{"formula": "AlGa2Sb3", "sg": "I-4m2", "xc": "PBEsol", "remark": "without LO-TO splitting", "top zone-centre optical mode [1/cm]": 327}
{"formula": "IrCu2Nb", "sg": "P4/mmm", "xc": "PET-MAD-S 1.6 (machine-learned potential)", "remark": "without LO-TO splitting", "top zone-centre optical mode [1/cm]": 221}
{"formula": "zinc-blende GaSb", "sg": "F-43m", "case": "+2% biaxial strain in the (001) plane, other dimensions held", "experiment": "GaSb (F-43m): highest zone-centre phonon = 226 cm⁻¹ (by Raman scattering, on a bulk sample)", "xc": "PET-MAD-S 1.6 (machine-learned potential)", "remark": "without LO-TO splitting", "top zone-centre optical mode [1/cm]": 210}
{"formula": "NaN3", "sg": "R-3m", "xc": "PBEsol", "remark": "doubtful; without LO-TO splitting", "top zone-centre optical mode [1/cm]": 2179}
{"formula": "PtCs2C2", "sg": "P-3m1", "experiment": "highest zone-centre phonon = 1835 cm⁻¹ (powder, Raman)", "xc": "WC", "remark": "without LO-TO splitting", "top zone-centre optical mode [1/cm]": 1805}
{"formula": "MgLi", "sg": "P-6m2", "case": "on the lattice of LiPt", "xc": "PBEsol", "remark": "without LO-TO splitting", "top zone-centre optical mode [1/cm]": 567}
{"formula": "BeCdSSe", "sg": "P3m1", "xc": "PBEsol", "remark": "without LO-TO splitting", "top zone-centre optical mode [1/cm]": 573}
{"formula": "rock-salt TiC", "sg": "Fm-3m", "xc": "PBEsol", "remark": "without LO-TO splitting", "top zone-centre optical mode [1/cm]": 541}
{"formula": "TiWAlC", "sg": "P63mc", "xc": "MACE-MPA-0 (machine-learned potential)", "remark": "without LO-TO splitting", "top zone-centre optical mode [1/cm]": 621}
{"formula": "Nb3W5", "sg": "R32", "xc": "PET-OMat-S (machine-learned potential)", "remark": "without LO-TO splitting", "top zone-centre optical mode [1/cm]": 270}
{"formula": "Al2BAs3", "sg": "I-4m2", "case": "-0.5% biaxial strain in the (110) plane", "xc": "PBEsol", "remark": "without LO-TO splitting", "top zone-centre optical mode [1/cm]": 584}
{"formula": "In", "sg": "Cmce", "xc": "PET-MAD-S 1.6 (machine-learned potential)", "remark": "without LO-TO splitting", "top zone-centre optical mode [1/cm]": 159}
{"formula": "LiI", "sg": "Fm-3m", "case": "at 0.5 GPa", "experiment": "LiI (Fm-3m): highest zone-centre phonon = 144 cm⁻¹ (film, far-infrared transmission)", "xc": "PBEsol", "remark": "without LO-TO splitting", "top zone-centre optical mode [1/cm]": 174}
{"formula": "Al2PAs", "sg": "I-42d", "xc": "PBEsol", "remark": "without LO-TO splitting", "top zone-centre optical mode [1/cm]": 422}
{"formula": "LiPd2Hf", "sg": "Fm-3m", "xc": "PBEsol", "remark": "without LO-TO splitting", "top zone-centre optical mode [1/cm]": 382}
{"formula": "B2 PdCu", "sg": "Pm-3m", "case": "+2% uniaxial strain along [110]", "xc": "MEAM (force field)", "remark": "without LO-TO splitting", "top zone-centre optical mode [1/cm]": 181}